Computed values

orthorhombic NiCoSi2(010) (Pmn21), 15.4 Å thick film
functional: LDA
work function: 5.11 eV

NaCl-type CaTe(110), 20.0 Å thick film
functional: r2SCAN
electron affinity: 2.84 eV
measured: CaTe (Fm-3m): electron affinity = 3.53 eV (temperature dependence of conductivity and thermionic emission)